Calculated properties

When V<sub>4</sub>InAlC<sub>2</sub> in P-6m2 is calculated with DFT (r2SCAN), the mass density is 6.114 g/cc, the average nearest-neighbor distance is 2.217 Å, the lattice parameter a is 2.949 Å, the lattice constant c is 13.33 Å and the Al-site bond length averaged over the 12 nearest neighbours is 2.844 Å. When Na<sub>2</sub>HfSeO<sub>6</sub> in R-3 is calculated with hybrid DFT (HSE06), the mass density is 6.109 g/cc, the average nearest-neighbor distance is 1.926 Å, the lattice parameter a is 5.353 Å, the lattice constant c is 13.13 Å and the Se-site bond length averaged over the 6 nearest neighbours is 1.777 Å. We ran DFT (r2SCAN) on KSe<sub>4</sub>S<sub>4</sub> in I-4 and found that its mass density is 2.767 g/cc, its average nearest-neighbor distance is 2.200 Å, its lattice parameter a is 7.299 Å, its lattice constant c is 10.89 Å, its mean nearest-neighbour distance of S is 2.071 Å and its mean nearest-neighbour distance of Se is 2.071 Å. We ran DFT (r2SCAN) on BaAg4As2 in R-3m and found that its mass density is 7.687 g/cc, its average nearest-neighbor distance is 2.784 Å, its lattice parameter a is 4.611 Å, its lattice constant c is 25.29 Å and its average distance from the Ag site to its first coordination shell is 3.044 Å. When SrReGe in P4/nmm is calculated with DFT (PBEsol), the mass density is 7.948 g/cc, the average nearest-neighbor distance is 2.734 Å, the lattice parameter a is 3.911 Å and the Re-site bond length averaged over the 4 nearest neighbours is 2.559 Å. We ran DFT (r2SCAN) on TiMoSi in P-62m and found that its mass density is 6.345 g/cc, its average nearest-neighbor distance is 2.556 Å, its lattice parameter a is 6.900 Å, its lattice constant c is 3.273 Å and its Mo-site bond length averaged over the 12 nearest neighbours is 2.810 Å. When K<sub>2</sub>Au<sub>2</sub>Se<sub>3</sub>S in Amm2 is calculated with DFT (r2SCAN), the mass density is 5.663 g/cc, the average nearest-neighbor distance is 2.682 Å, the lattice parameter a is 3.647 Å, the b-axis lattice constant is 10.87 Å, the lattice constant c is 10.97 Å and the mean interatomic distance between selenium and its 2 nearest neighbouring atoms is 2.483 Å. When CrB-type ZrAl in Cmcm is calculated with DFT (r2SCAN), the mass density is 5.003 g/cc, the average nearest-neighbor distance is 2.760 Å, the lattice parameter a is 3.375 Å, the b-axis lattice constant is 10.89 Å, the lattice constant c is 4.268 Å and the Al-site bond length averaged over the 9 nearest neighbours is 2.866 Å. When it is measured, the density is 5.02 g/cm³ (X-ray density, Guinier X-ray diffraction) and a = 3.359, b = 10.887, c = 4.274 Å (polycrystal, X-ray powder films, on the paper's own axes). When TaVCo6 in Cmmm is calculated with DFT (r2SCAN) (remark: doubtful), the mass density is 10.41 g/cc, the average nearest-neighbor distance is 2.481 Å, the lattice parameter a is 5.067 Å, the b-axis lattice constant is 7.255 Å, the lattice constant c is 5.080 Å and the Co-site bond length averaged over the 12 nearest neighbours is 2.546 Å. When Ca<sub>3</sub>MgSe<sub>4</sub> in P-43m is calculated with DFT (r2SCAN), the mass density is 2.902 g/cc, the average nearest-neighbor distance is 2.694 Å, the mean interatomic distance between magnesium and its 4 nearest neighbouring atoms is 2.608 Å and the mean interatomic distance between calcium and its 4 nearest neighbouring atoms is 2.836 Å. When LaMn<sub>2</sub>O<sub>6</sub> in P-31m is calculated with DFT (PBEsol), the mass density is 5.352 g/cc, the average nearest-neighbor distance is 1.917 Å, the lattice parameter a is 4.908 Å, the lattice constant c is 5.127 Å and the La-site bond length averaged over the 6 nearest neighbours is 2.410 Å. When iron dicarbide in Pmmn is calculated with DFT (PBEsol), the mass density is 6.043 g/cc, the average nearest-neighbor distance is 1.637 Å, the lattice parameter a is 2.503 Å, the b-axis lattice constant is 4.377 Å, the lattice constant c is 4.006 Å and the C-site bond length averaged over the 3 nearest neighbours is 1.468 Å. We ran DFT (PBEsol) on discandium carbide in Pnnm and found that its mass density is 3.425 g/cc, its average nearest-neighbor distance is 2.280 Å, its lattice parameter a is 5.424 Å, its b-axis lattice constant is 5.483 Å, its lattice constant c is 3.322 Å and its shortest interatomic distance involving Sc is 2.280 Å. We ran DFT (PBEsol) on ordered Mg<sub>0.5</sub>Zn<sub>0.5</sub>Pd in Fm-3m and found that its mass density is 8.675 g/cc, its average nearest-neighbor distance is 2.659 Å, its lattice parameter a is 6.141 Å and its Pd-site bond length averaged over the 8 nearest neighbours is 2.659 Å. When Mg<sub>2</sub>Cd<sub>3</sub>SeS<sub>4</sub> in Cm is calculated with DFT (PBEsol), the mass density is 4.023 g/cc, the average nearest-neighbor distance is 2.488 Å, the lattice parameter a is 13.63 Å, the b-axis lattice constant is 4.117 Å, the lattice constant c is 10.04 Å and the ∠(a, c) of the conventional cell is 119.7 degrees. We ran DFT (PBEsol) on HgPbS in Pmn2<sub>1</sub> and found that its mass density is 8.486 g/cc, its average nearest-neighbor distance is 2.782 Å, its lattice parameter a is 4.078 Å, its b-axis lattice constant is 7.303 Å, its lattice constant c is 5.781 Å and its Pb-site bond length averaged over the 3 nearest neighbours is 2.795 Å. When ZrCu3NiGa in R3m is calculated with DFT (r2SCAN), the mass density is 8.458 g/cc, the average nearest-neighbor distance is 2.547 Å, the lattice parameter a is 4.811 Å, the lattice constant c is 12.05 Å, the mean interatomic distance between nickel and its 6 nearest neighbouring atoms is 2.442 Å and the mean interatomic distance between copper and its 6 nearest neighbouring atoms is 2.418 Å. We ran DFT (r2SCAN) on ZrNiSi2 in P4mm and found that its mass density is 5.681 g/cc, its average nearest-neighbor distance is 2.434 Å, its lattice parameter a is 3.796 Å, its lattice constant c is 4.180 Å and its Ni-site bond length averaged over the 7 nearest neighbours is 2.524 Å. We ran DFT (r2SCAN) on half-Heusler HfIrBi in F-43m and found that its mass density is 14.57 g/cc, its average nearest-neighbor distance is 2.779 Å, its lattice parameter a is 6.418 Å and its Ir-site bond length averaged over the 8 nearest neighbours is 2.779 Å. We ran DFT (r2SCAN) on BaSrMg<sub>4</sub>Cu<sub>4</sub> in Cmmm and found that its mass density is 4.195 g/cc, its average nearest-neighbor distance is 2.782 Å, its lattice parameter a is 6.227 Å, its b-axis lattice constant is 11.80 Å, its lattice constant c is 6.210 Å and its mean interatomic distance between barium and its 16 nearest neighbouring atoms is 3.520 Å. When Hf<sub>3</sub>TaRh<sub>4</sub> in Cm is calculated with DFT (PBEsol), the mass density is 13.89 g/cc, the average nearest-neighbor distance is 2.653 Å, the lattice parameter a is 6.162 Å, the b-axis lattice constant is 8.777 Å, the lattice constant c is 5.320 Å and the ∠(a, c) of the conventional cell is 110.4 degrees. When H<sub>2</sub>Pb<sub>2</sub>Se<sub>2</sub>BrCl in Cm is calculated with r²SCAN+rVV10, the mass density is 5.758 g/cc, the average nearest-neighbor distance is 2.164 Å, the lattice parameter a is 11.39 Å, the b-axis lattice constant is 4.314 Å, the lattice constant c is 8.977 Å and the ∠(a, c) of the conventional cell is 115.6 degrees. We ran DFT (r2SCAN) on Rb2AgAlI6 in Fm-3m and found that its mass density is 4.559 g/cc, its average nearest-neighbor distance is 3.067 Å, its lattice parameter a is 11.59 Å and its average distance from the I site to its first coordination shell is 2.781 Å. We ran DFT (r2SCAN) on Cd<sub>3</sub>Zn<sub>2</sub>STe<sub>4</sub> in Imm2 and found that its mass density is 5.515 g/cc, its average nearest-neighbor distance is 2.668 Å, its lattice parameter a is 4.412 Å, its b-axis lattice constant is 4.413 Å, its lattice constant c is 31.25 Å and its Zn-site bond length averaged over the 4 nearest neighbours is 2.662 Å.